Computed values

| formula | space group | case | theory | remark | result | expt. |
|---|---|---|---|---|---|---|
| half-Heusler HfCoBi | No. 216 | - | DFT-PBEsol | - | VRH shear modulus G 73.72 GPa; Hill Young's modulus EH 188.0 GPa; C11 266.9 GPa; C12 75.56 GPa; C44 61.85 GPa | - |
| tetragonal Y2Sc2InN5 | No. 107 | +2% biaxial strain in (001), no Poisson relaxation | MACE-MPA-0 (machine-learned potential) | - | elastic strain energy 12.59 meV/atom; mean in-plane stress σ∥ (positive = tensile) 7.119 GPa | - |
| orthorhombic MnFe2Ni9 | No. 65 | ε_biax = +3% in the (100) plane | MEAM (force field) | - | elastic strain energy 19.76 meV/atom; mean in-plane stress σ∥ (positive = tensile) 9.040 GPa | - |
| bismuth telluride | - | two-dimensional (2D) nanosheet | BLYP | without LO-TO splitting | highest Γ-point phonon frequency 130 cm-1 | - |
| orthorhombic Cs2Nb2I3Br3 | No. 38 | - | DFT (LDA) | - | largest Br–ligand distance in the first coordination shell 2.741 Å | - |
| orthorhombic Au2ZnSnSe4 | No. 40 | - | DFT-PBEsol | - | DOS near EF (about ±0.4 eV) 0.380 states/eV per atom; relative energy vs. I-4 ordering 41.32 meV/atom | - |
| WO3 | Pm-3m | - | DFT-PBEsol | without LO-TO splitting | highest Γ-point phonon frequency 584 cm-1 | - |
| PtSn2S6 | P-3m1 | - | DFT (LDA) | - | calculated bandgap energy 0.48 eV | - |
| monoclinic ordered GaP0.8As0.2 | No. 8 | - | PET-OMAD-S (machine-learned potential) | - | ΔEf -0.38 eV atom⁻¹ | - |
| 2H-tungsten ditelluride | No. 194 | - | optB86b-vdW | - | average volume per atom 25.4 Å³ per atom | - |
| InSbSe2Te | - | sheet | DFT-PBE | doubtful | IP 5.62 eV | - |
| monoclinic Ag2VO3F | No. 15 | - | PBE+U | - | average volume per atom 15.6 Å³ per atom | Ag2VO3F (P21/c): volume 13.13 Å³/atom (153 K, diffraction) |
| cubic antiperovskite Ba3NAs | - | +1% uniaxial deformation along [111], cell otherwise fixed | DFT (r2SCAN) | - | elastic strain energy 0.590 meV/atom; uniaxial tensile stress (negative in compression) 0.747 GPa | - |
| Ti2Ga | P63/mmc | +2% uniaxial strain along [11-20] | PET-OMat-S (machine-learned potential) | - | elastic strain energy 3.030 meV/atom; uniaxial tensile stress (negative in compression) 2.998 GPa | - |
| Cs2TeBrF6 | Fm-3m | - | PET-MAD-S 1.6 (machine-learned potential) | without LO-TO splitting | highest Γ-point phonon frequency 469 cm-1 | - |
| orthorhombic HfNbSi2 | No. 71 | - | DFT-PBEsol | - | average volume per atom 16.2 Å³ per atom | - |